Calculated properties

crystal, space group, functional, remark, calculated energy gap [eV], observed
BaTiN2, P4/nmm, DD-r²SCANH with spin-orbit coupling, -, 1.86, -
ZnCoF6, R-3, HSE06, -, 2.44, -
CdP2, P-3m1, HSE06, -, 0.00, CdP2 (phase not stated): band gap 1.93 eV (approximate)
osmium tetraphosphide, P21/c, HSE06, -, 1.50, "OsP4 (r, CdP4 type, P21/c): band gap 0.4 eV (powder, 300 to 500 K, thermal gap, twice the resistivity activation energy, resistivity vs temperature)"
SrZn2O3, Immm, HSE06, -, 2.97, -
KV2I6, P-31m, HSE06, -, 0.00, -
fergusonite dysprosium orthoniobate, -, r²SCAN0, 4f levels left out, 6.40, "band gap 4.93 eV (monoclinic fergusonite, powder, UV-vis diffuse reflectance)"
orthorhombic perovskite SmGaO3, -, HSE06, 4f levels left out, 5.75, -
cesium fluorosulfonate, P21/c, r²SCAN+rVV10, -, 6.34, -
Sr2Pd, Pnma, r²SCAN+rVV10, -, 0.00, -
Ba2VN3, Cmce, HSE06, -, 2.44, -
AgZnInTe3, Cm, HSE06, -, 1.02, -
bismuth orthotantalate, Pnna, HSE06, -, 4.46, "BiTaO4 (P-1): band gap 3.06 eV (powder, UV-vis diffuse reflectance)"
LiAlTiO4, Imma, HSE06, -, 4.34, -
MgHg4Te5, I-4, evGW0, -, 0.67, -
Mg2ZnP2, P3m1, evGW0, -, 1.96, -
LuNi2O4, Fd-3m, r2SCAN, -, 0.00, -
CaY4Si3O13, P63, HSE06, -, 6.44, -
PbAl2O4, Ama2, HSE06, -, 5.26, -
CdAl4As4S, R3m, HSE06, -, 0.00, -
AgCd2GaSe2S2, Cm, HSE06, -, 0.98, -
In3AsP2, Cc, HSE06, -, 1.07, -
huanzalaite (magnesium wolframate), -, r²SCANh, -, 4.70, "band gap 4.06 eV (wolframite, direct, optical absorption)"
Ba2GeAs2, P21/c, TASK, -, 0.91, -